Calculated properties

crystal  space group  measured  theory  volume [Å3/atom]
Sc₂Pd₂Ga  C2/c  -  r2SCAN  18
K(F2)2(HF2)  C2/m  -  r2SCAN  15
Am2VO4  I4/mmm  -  r²SCAN+U  13
CuO  I4/m  CuO (C2/c): volume 10.13 Å³/atom (diffraction)  r2SCAN  11
SrCuIn  C2/m  -  r2SCAN  26
RbLaTiS4  P21/m  -  r²SCAN+rVV10  28
Na₃PmAc₂Te₆  C2/m  -  r²SCAN+rVV10  35
Sr₂YbOsO₆  P2₁/c  -  r2SCAN  14